Calculated properties

HgGeTeO6 [No. 149], temperature: 300 by r²SCAN => lattice thermal conductivity in its best direction at 300 K by the Boltzmann equation in r2SCAN 7.71 W/(m K), lattice thermal conductivity in r2SCAN at 300 K in the worst direction 3.39 W/(m K), ratio of the lattice thermal conductivity in r2SCAN at 300 K in the best direction to that in the worst 2.3, mean lattice thermal conductivity with one isotope of each element at 300 K by the Boltzmann equation in r2SCAN 6.37 W/(m K), mean width of the phonons, as a share of their frequency, at 300 K by the Boltzmann equation in r2SCAN 1.3 %, free path beyond which half of the heat is carried at 300 K by the Boltzmann equation in r2SCAN 13.9 nm
Li3RhPd2 [No. 187] by r²SCAN => energy of formation -0.33 eV/atom
Cu3In2Ga [No. 191] by r²SCAN => net moment 0.00 μB/atom
ScRu2Al [No. 123] by time-dependent r2SCAN => main peak of electron energy loss by TDDFT 22.2 eV
AuSiP [No. 160] by r2SCAN+D4 => density 7.07 g/cm³, energy above competing phases -111 meV/atom
Na2C2 [I41/acd] by r²SCAN => net moment 0.00 μB/atom
BeTe [No. 216] by a fit to the RPA's screening (on r2SCAN's bands) => inverse range of the screening 1.21 Å⁻¹
LiLa2HO3 [Immm] by r2SCAN+rVV10 => largest Brillouin figure n⁷p²/ρv 86.0 10⁻⁹ m² s/kg, change of the mean refractive index with pressure 1.67 10⁻³ per GPa, largest stress-optic coefficient 3.72 per TPa, largest acousto-optic figure of merit for longitudinal sound 1.02 10⁻¹⁵ s³/kg
LaAl2Si2 [No. 164] by phonons alone in r2SCAN, at 300 K => mean free path of electrons at 300 K in r2SCAN 9.1 nm
MgNiP2 [P21/c] by r2SCAN with independent particles and r2SCAN's gap, where absorption reaches 1 per μm (remark: by direct transitions alone, 0.35 eV above the indirect gap) => photon energy at which absorption reaches 1 per μm 0.64 eV
La2GeMoO8 [No. 82] by r²SCAN => volume 13.7 Å³/atom
V2GeC [No. 194] by PBEsol => phonon-limited resistivity at 300 K 22.8 μΩ cm; vs measured: resistivity = 36 μΩ cm (300 K)
La2NBrCl2 [No. 12] by r²SCAN => highest zone-centre line's slope with pressure 7.06 cm⁻¹ per GPa, highest zone-centre line's Grüneisen parameter 0.57, highest Raman-active line's slope with pressure 7.06 cm⁻¹ per GPa, least Grüneisen parameter of a zone-centre line above 50 cm⁻¹ 0.34, bulk modulus under hydrostatic pressure 44 GPa, highest vibration at Γ, without the longitudinal shift 549 cm⁻¹
Rh3Pt4Cu2 [No. 164], wavelength: 633, thickness: 10 by PBEsol => chroma C* 2, share of sunlight that a flat surface absorbs 20 %, transmittance of daylight through a film 10 nm thick 16 %, width of the hyperbolic range of photon energy 0.00 eV, contrast of the reflectance between polarisations at 633 nm 6 points, mean absorption of a small sphere in water from 400 to 700 nm 10.0 μm² per μm³
AgMgScI6 [No. 146] by r2SCAN+rVV10 => density 4.97 g/cm³, energy above competing phases 10 meV/atom, cohesive energy 3.06 eV/atom
Y2In [No. 194] by r²SCAN => volume 28.4 Å³/atom; vs measured: volume = 28.26 Å³/atom (diffraction)